With rigid-ion Morse (force field), we obtain for Ba₂TiSnO₆ (space group Fm3̄m, no. 225) (under 2 GPa pressure) (remark: without LO-TO splitting) a highest zone-center phonon frequency of 814 cm-1.
Calculations on Sr₂IrPdO₆ (space group I4/m, no. 87) (fixed Sr₂IrNiO₆ cell) with revTPSS yield a net magnetic moment of 0.18 μB/atom.
With PBE, we obtain for MnCoNi₆ (space group P4/mmm, no. 123) a density of states within about 0.2 eV of the Fermi level of 1.224 states/eV per atom, a spin polarisation near the Fermi level of -68.01 % and a largest spin moment on one atom of 3.252 μB.
Calculations on tetragonal SrNbO₃ (under 2.5 GPa pressure) with r²SCAN yield a volume of 12.9 Å³/atom. In experiments on SrNbO3 (Pnma) at ambient pressure, the volume is 13.07 Å³/atom (diffraction).
With r2SCAN+rVV10, we obtain for KLaHfTiO6 (space group F-43m) (at 3 GPa) (remark: doubtful) a mean electron effective mass of 0.65 m_e.
Calculations on luzonite-type In₃GaAs₄ (space group P4̄3m, no. 215) (under biaxial strain of +1.5% in the (001) plane) with PBE+D3 yield an energy relative to the unstrained cell of 2.539 meV/atom and a mean in-plane stress, positive in tension of 1.036 GPa.
With HSE06@PBE, we obtain for a sheet of WTe₂ (uniaxial strain εyy = -1.6%, y in-plane and ⊥ shortest lattice vector) (remark: doubtful: the step to a band edge, which was taken from another method's bands, may not hold here) an ionization energy of 4.81 eV.
Calculations on Co₂PtSi₆ (space group P3̄m1, no. 164) with PBEsol yield a density of states within about 0.2 eV of the Fermi level of 0.241 states/eV per atom.
Calculations on InAlSb₂ (space group P4̄m2, no. 115) (under 4 GPa pressure) with PBEsol yield a volume of 29.7 Å³/atom.
Calculations on Ge₄SSe₂Te (space group Pm, no. 6) (under biaxial strain of -1% in the (001) plane) with r2SCAN+rVV10 yield a hole mass (harmonic mean over directions) of 0.254 m_e.
Calculations on SnReSe₄ (space group P2/m, no. 10) with LDA yield a net magnetic moment of 0.07 μB/atom.
Calculations on CoSb₆Se₂ (space group P6̄2m, no. 189) (fixed CoSb₆Te₂ cell) with AM05 yield a density of states at the Fermi level of 0.615 states/eV per atom.
Calculations on ScNbP₂Cl₂ (space group P6̄m2, no. 187) with PBE (remark: doubtful: it includes the strain energy of another functional's geometry) yield a formation energy of -0.49 eV/atom.
Calculations on CaInNH₂ (space group P6̄m2, no. 187) with PBE+D3(BJ) yield a mean electron effective mass of 0.11 m_e.
With PBE, we obtain for GaAlNAs (space group Pm, no. 6) a density of 4.652 g/cm³ and a mean distance to the nearest neighbour of 2.107 Å.
Calculations on SnSi11 (space group R3) with PBEsol yield a calculated smallest direct gap of 0.836 eV.